DFT results

Q: What does r2SCAN+D3(BJ) give for TiW$_{3}$S$_{4}$Se$_{4}$ in #156?
A: The crystallographic density D$_{x}$ is 7.402 g cm⁻³, the average nearest-neighbor distance is 2.451 angstrom, the unit-cell edge length a is 3.267 angstrom, the cell length c is 25.32 angstrom and the mean distance between the tungsten site and the 6 closest atoms is 2.474 angstrom.

Task: estimate the MS-PBEl result for MnRu2Ga in R-3m (+1.5% biaxial strain in the (10-10) plane).
Answer: net magnetization 0.00 μ_B/atom

Q: What does hybrid DFT (HSE06) give for CaLaAuCd in #216?
A: The electronic density of states near the Fermi level (within about 0.2 eV) is 0.554 states/eV per atom and the average v$_{F}$ is 5.093 10⁵ m/s.

Task: estimate the hybrid DFT (HSE06) result for Y3Ir in Cmcm (at 8 GPa).
Answer: calculated energy gap 0.00 eV
Experimentally, Y3Ir (Pnma) at ambient pressure has a band gap of 0 eV (metallic, no gap).

Task: estimate the DFT (r2SCAN) result for OsP$_{4}$ in #20.
Answer: electron band mass 0.34 m₀

Task: estimate the DFT (r2SCAN) result for tetragonal Al1 Li1 Se2 in No. 122.
Answer: electron band mass 0.40 m₀

Task: estimate the DFT (LDA) result for cubic perovskite CsPbBr$_{3}$.
Answer: calculated energy gap 1.29 eV

Q: What does HSE06@PBE give for a 2D slab of ordered As$_{2}$S$_{1.5}$Te$_{1.5}$ (biaxially strained in plane by +1.5%) (remark: doubtful)?
A: The conduction band minimum below the vacuum level is 4.91 eV.

Task: estimate the PET-OMat-S (machine-learned potential) result for LaYAgAl in #99.
Answer: frequency of the lowest Γ-point optical mode (negative values denote imaginary frequencies) 73.82 cm⁻¹

Task: estimate the DFT (PBEsol) result for MgPb2SnS4 in C2/m.
Answer: θ$_{D}$ from the mean sound velocity 263.0 K

Q: What does BEEF-vdW give for CeP5 in P21/m (remark: doubtful)?
A: The average volume per atom is 20.4 Å^3/atom.

Q: What does hybrid DFT (HSE06) give for ordered Zr$_{0.5}$Ti$_{0.5}$PdSi in #160 ((11-20)-plane biaxial strain: +2.4%)?
A: The average volume per atom is 18.0 Å^3/atom.